First-principles data

crystal, symmetry, system, functional, remark, result, observed
+0.7%-strained AlIn3Sb4, -, -, "VASP (HSE06, coarse mesh)", -, log10 of the direct electron Auger coefficient Cn -29.11 cm⁶/s; log10 of the direct hole Auger coefficient Cp -29.46 cm⁶/s; height of the lowest X or L valley 0.397 eV, -
K2Zn3S4, Ibam, -, HSE, -, calculated band gap 3.77 eV, "K2Zn3S4 (P2/c): band gap = 3.7 eV (powder, diffuse reflectance)"
InGeBO5, C2/c, -, r²SCAN, -, net magnetic moment 0.00 μB per atom, -
Sr2Y2RhPd3, Pmm2, -, r²SCAN, -, formation energy -0.72 eV per atom, -
TmMgPt, P-62m, -, r²SCAN, -, density 10.51 g/cm³; energy above competing phases -70 meV/atom; states at Fermi level 0.66 per eV per atom, -
Na2Ti2As2H, I4/mmm, -, r2SCAN+rVV10, -, formation energy -0.78 eV per atom, -
Hf9Pb2C8, R-3m, (0001) surface, r2SCAN+rVV10, -, surface energy 0.26 J/m², -
Ra3AcRhO6, R-3c, -, r²SCAN, -, density 9.10 g/cm³; energy above competing phases -25 meV/atom; cohesive energy 5.28 eV/atom, -
Th3P4, I-43d, -, r²SCAN, -, shear modulus 60 GPa; Young's modulus 153 GPa, -
Rh2PbSb, P-6m2, -, r²SCAN, -, density 11.18 g/cm³; energy above competing phases 34 meV/atom; cohesive energy 4.40 eV/atom; states at Fermi level 0.44 per eV per atom, -
"0.5 µm of AlGaAs2, doped to 5e16 cm⁻³", -, -, GGA-PBEsol, -, energy above the binaries 4.4 meV per atom, -
Cu3I2Cl, Cc, -, HSE, -, calculated band gap 2.56 eV, -
Ti2Mo5S13, R3, (0001) surface, RPBE, relaxed again to a c axis 12% longer than its try's, adsorption energy of H by RPBE -0.21 eV; adsorption energy of S by RPBE -1.24 eV; adsorption energy of H less that of S by RPBE 1.04 eV, -
MgIrGa, Pnma, -, GGA-PBEsol, -, volume 16.3 Å³ per atom, -
Hf2CH, P3m1, face: (0 0 1), "BEEF-vdW, with faces that a learned potential relaxed and DFT didn't", -, "formation energy of a 5 nm particle, from slabs that a learned potential relaxed and DFT didn't -0.454 eV per atom", -
Sr2La7In3N3, Cmmm, -, GGA-PBE, -, net magnetic moment 0.00 μB per atom, -